## triclinic C$_6$H$_{17}$BiN$_2$O$_5$ in P-1
rVV10 results
calculated direct band gap: 0.989 eV

## trigonal SnPbMg$_2$Se$_2$Te$_2$ in P3m1, (0001)-plane biaxial strain: -3%, cell clamped out of plane
HSE06 hybrid DFT results
calculated direct band gap: 2.157 eV
median photon energy hν for optical transitions: 4.609 eV
strain energy per atom: 15.02 meV per atom
average in-plane stress (tensile positive): -2.657 GPa

## triclinic C$_{30}$H$_{32}$N$_2$O$_2$ in P-1, pressure: 2 GPa
r2SCAN+D3(BJ) results
calculated direct band gap: 0.930 eV

## tetragonal Rb$_2$ZnSnTe$_4$ in I-42m
M11 results
calculated energy band gap: 5.5 eV

## trigonal CoCu$_2$ in P-3m1
LAK results
electronic density of states near the Fermi level (within about 0.2 eV): 0.486 states/eV per atom
average electron speed at the Fermi level: 5.524 10⁵ m/s
spin polarisation of the electronic states near the Fermi level: -43.50 %
highest spin moment of any atom: 2.041 μ_B

## hexagonal Zn$_3$PdGa$_3$Sn$_2$ in P-62m
mBEEF results
calculated energy band gap: 0.0 eV

## ZrCrAs in Pnma
MACE-MPA-0 (machine-learned potential) results
formation energy: -0.6 eV atom⁻¹

## orthorhombic Ga$_4$As$_3$Bi in Amm2, Imm2 site ordering
DFT (PBEsol) results
formation energy: -0.2 eV atom⁻¹

## trigonal Ti$_3$MoPd$_2$ in P-3m1, pressure: 4 GPa
r2SCAN meta-GGA results
relative volume variation: -2.155 %

## WMn2Ge in P4/mmm
DFT (PBEsol) results
mass density: 12.25 g/cm^3
mean nearest-neighbor separation: 2.519 Å
lattice parameter a: 2.964 Å
c-axis lattice parameter: 5.652 Å
average nearest-neighbor distance at the 14-coordinate Ge site: 2.685 Å

## rhombohedral Pt$_4$GeTe$_5$ in R-3m, (11-20)-plane biaxial strain: +2.4%, cell clamped out of plane
HISS results
electronic density of states near the Fermi level (within about 0.2 eV): 0.393 states/eV per atom

## monoclinic In$_4$Hf$_3$PbTe$_4$ in Pm
HSE06+D3(BJ) results
calculated energy band gap: 0.0 eV

## tetragonal SrNbNO$_2$ in P4/mmm
HSE06 hybrid DFT results
calculated direct band gap: 1.026 eV
E − E(Ima2): 85.55 meV per atom
experimental value: SrNbNO2 (alloy, I4/mcm): band gap = 1.9 eV (optical absorption edge)

## K3Ag2AuAs2 in C2/m, -2.4% biaxial strain in the (001) plane
HSEsol results
calculated direct band gap: 1.313 eV

## C16H10ZnN4O2 in P-1, +2.4% uniaxial strain along [100]
HSE06+D3 results
lattice parameter a: 3.957 Å
lattice constant b: 8.299 Å
c-axis lattice parameter: 10.40 Å
mass density: 1.781 g/cm^3
mean nearest-neighbor separation: 1.194 Å
minimum distance from H to its nearest neighbors: 1.081 Å

## tetragonal Rb$_2$O$_8$IBr in I-4m2
HSE06 hybrid DFT results
calculated direct band gap: 4.706 eV

## orthorhombic LiMgBi in Cmcm
r2SCAN+rVV10 results
mass density: 5.274 g/cm^3
mean nearest-neighbor separation: 2.954 Å
lattice parameter a: 3.312 Å
lattice constant b: 15.72 Å
c-axis lattice parameter: 5.811 Å
average nearest-neighbor distance at the 10-coordinate Mg site: 3.282 Å

## trigonal Mg$_4$Zn$_4$S$_7$Se in P3m1
HSE06 hybrid DFT results
lattice parameter a: 3.941 Å
c-axis lattice parameter: 25.83 Å
mass density: 3.165 g/cm^3
mean nearest-neighbor separation: 2.388 Å

## cubic IrSi$_2$ in Fm-3m
DFT (PBEsol) results
formation energy: -0.5 eV atom⁻¹

## rhombohedral NiAgSn$_6$ in R-3
PET-OMat-S (machine-learned potential) results
remark: without LO-TO splitting
highest phonon wavenumber at q = 0 (without LO–TO splitting): 209 1/cm

## orthorhombic Sr$_3$Ni$_2$O$_5$ in Immm
r2SCAN meta-GGA results
volume per atom: 14 Å^3/atom

## monoclinic CoNi$_7$Si$_2$Ge$_2$ in Pm, +2% biaxial strain parallel to (010)
r2SCAN meta-GGA results
calculated energy band gap: 0.0 eV

## tetragonal CaHfPb$_2$O$_6$ in P4mm
r2SCAN meta-GGA results
volume per atom: 15 Å^3/atom

## monoclinic Zr$_4$CoRh$_5$Sn$_4$ in Pm
PET-OMat-S (machine-learned potential) results
G$_{VRH}$: 49.00 GPa
Young's modulus (Voigt–Reuss–Hill average): 132.2 GPa
Poisson's ratio (Voigt–Reuss–Hill average): 0.349
longitudinal sound speed in the polycrystalline material: 4.843 km/s
transverse sound velocity v$_t$ of the polycrystalline aggregate: 2.334 km/s
elastic Debye temperature θ$_D$: 294.6 K

## Sr3Bi2Se4Te2 in R-3m, on the lattice of Sr3Bi2S4Te2
HSE06+D3(BJ) results
calculated energy band gap: 1.1 eV

## Y3Ni2Ag3 in P-62m, -2% biaxial strain in the (0001) plane
PBEsol+DMFT results
largest persistent d-electron local moment in the paramagnet: 0.033 μ_B
largest instantaneous d-shell magnetic moment: 0.977 μ_B
quasiparticle mass enhancement factor m*/m$_b$: 1.060

## trigonal NaPdAu$_3$C$_6$N$_6$ in P312
DFT (PBEsol) results
volume per atom: 16 Å^3/atom

## monoclinic BaOCl in C2/m
r2SCAN meta-GGA results
remark: doubtful
m$_h$* (harmonic average over directions): 6.418 m₀

## monoclinic Pb$_2$Zn$_2$Se$_3$Te in C2
HSE06 hybrid DFT results
calculated direct band gap: 1.812 eV

## monoclinic SrO$_2$ in C2/c, +1.5% [010]/[001] shear strain
DFT (PBEsol) results
remark: doubtful: the differences between the cells may be largely numerical noise or rounding
electron effective mass m*: 1.01 m₀

## triclinic C$_6$H$_{10}$Cl$_4$N$_4$Pt in P-1, pressure: 0.5 GPa
rVV10 results
volume per atom: 12 Å^3/atom
experimental value: C6H10Cl4N4Pt (P-1) at ambient pressure: volume = 12.77 Å³/atom (293 K, diffraction)

## AlInPSb in Pm
HSE06 hybrid DFT results
remark: doubtful: it includes the strain energy of another functional's geometry
formation energy: -0.3 eV atom⁻¹